Simulation summary

According to PET-OMat-S (machine-learned potential), Co11 Ni1 Ru2 Zn2 [I4/mmm, tetragonal] ((001)-plane biaxial strain: -1%) has a volume of 11 Å³ per atom.
At the DFT (PBEsol) level, Cr1 Pt12 Zn3 [P4/mmm, tetragonal] ((001)-plane biaxial strain: -0.5%) shows a volume of 14 Å³ per atom.
According to OFR2, Ga1 Hf1 Ir2 [Fm-3m, cubic] has a volume of 15 Å³ per atom.
At the r²SCAN+D4 level, I1 Sb1 Se1 [P63mc, hexagonal] shows a volume of 33 Å³ per atom. In the lab, I1 Sb1 Se1 (Pnma) shows a volume of 31.15 Å³/atom (diffraction).
According to SevenNet-l3i5 (machine-learned potential), Ca1 O5 Sn2 [C2/c, monoclinic] has a volume of 15 Å³ per atom.
At the WC level, Li1 Rh1 Se2 [P-3m1, trigonal] shows a volume of 18 Å³ per atom.
At the hybrid DFT (HSE06) level, F1 Po1 Tl3 [Pm-3m, cubic] shows a volume of 31 Å³ per atom.
According to DFT (LDA), B2 C1 Zr1 [R-3m, rhombohedral] has a volume of 10 Å³ per atom.
At the PET-OMat-S (machine-learned potential) level, Cr1 Na1 Te2 [R-3m, rhombohedral] shows a volume of 31 Å³ per atom.
At the DFT (r2SCAN) level, La1 O4 W1 [Cmmm, orthorhombic] shows a volume of 14 Å³ per atom.
According to DFT (r2SCAN), TaCu6Al5 [Cmmm] has a volume of 13 Å³ per atom.
According to MACE-MPA-0 (machine-learned potential), Bi3 Ca8 O2 Sb1 [Amm2, orthorhombic] has a volume of 27 Å³ per atom.
According to r²SCAN+D3(BJ), S5 Ta1 Te1 Zr2 [Cm, monoclinic] ((001)-plane biaxial strain: -0.5%) has a volume of 23 Å³ per atom.
According to rev-vdW-DF2, Pt1 Se6 Sn2 [C2/m, monoclinic] ((001)-plane biaxial strain: -1%) has a volume of 24 Å³ per atom.
At the MS-PBEl level, Cr [Pm-3n, cubic] shows a volume of 11 Å³ per atom. Measurements on Cr (Im-3m) find a volume of 11.99 Å³/atom (diffraction).
At the BEEF-vdW level, Mo1 Ni1 W2 [Fm-3m, cubic] shows a volume of 15 Å³ per atom.
At the DFT (PBEsol) level, tetragonal SnTiO3 [P4mm, tetragonal] shows a volume of 13 Å³ per atom.
At the DFT (PBEsol) level, Br1 Cl3 Cs1 Fr3 [Amm2, orthorhombic] shows a volume of 44 Å³ per atom.
At the MACE-MPA-0 (machine-learned potential) level, CdSiP2 chalcopyrite ((001)-plane biaxial strain: -0.75%) shows a volume of 22 Å³ per atom.
At the DFT (r2SCAN) level, Ba2 Ga1 O8 Sc3 [P3, trigonal] shows a volume of 18 Å³ per atom.
According to BLYP, Cr1 Hf1 N1 [P4/nmm, tetragonal] (uniaxially strained by +2% along [001]) has a volume of 12 Å³ per atom.
According to DFT (r2SCAN), C1 Ga1 V2 [P63/mmc, hexagonal] ((10-10)-plane biaxial strain: -1.2%) has a volume of 12 Å³ per atom.
According to hybrid DFT (HSE06), Ca3 Po4 Sr1 [Pm-3m, cubic] ((110)-plane biaxial strain: +1%) has a volume of 37 Å³ per atom.
According to DFT (r2SCAN), C5 Nb2 Si2 Zr1 [P3m1, trigonal] (P3m1 chemical order, 10% hetero-pairs) has a volume of 13 Å³ per atom.
At the DFT (PBEsol) level, Au7Al3 [C2/m] shows a volume of 17 Å³ per atom.
According to PET-OMat-S (machine-learned potential), Fe2 Ni7 [P-62m, hexagonal] ((10-10)-plane biaxial strain: +1.2%) has a volume of 11 Å³ per atom.
According to MACE-MPA-0 (machine-learned potential), Cl1 Gd1 O4 Sb2 [P4/mmm, tetragonal] has a volume of 16 Å³ per atom.
According to hybrid DFT (HSE06), K2 Mg1 S1 Se3 Zr1 [C2/m, monoclinic] (C2/m chemical order, 50% hetero-pairs) has a volume of 26 Å³ per atom.
According to r²SCAN+SOC, C1 In2 Sc2 [R-3m, rhombohedral] has a volume of 20 Å³ per atom.
According to DFT (PBEsol), Au2 Sr1 Zn2 [P4/nmm, tetragonal] has a volume of 21 Å³ per atom.
At the DFT (r2SCAN) level, L12-ordered Fe3Pt ((111)-plane biaxial strain: +1%) shows a volume of 13 Å³ per atom. In the lab, unstrained Fe3Pt (Pm-3m) shows a volume of 14.49 Å³/atom (diffraction).
According to HSE06+D3, Al1 Ga7 Se6 Te2 [P3m1, trigonal] (pressure: 4 GPa) has a volume of 24 Å³ per atom.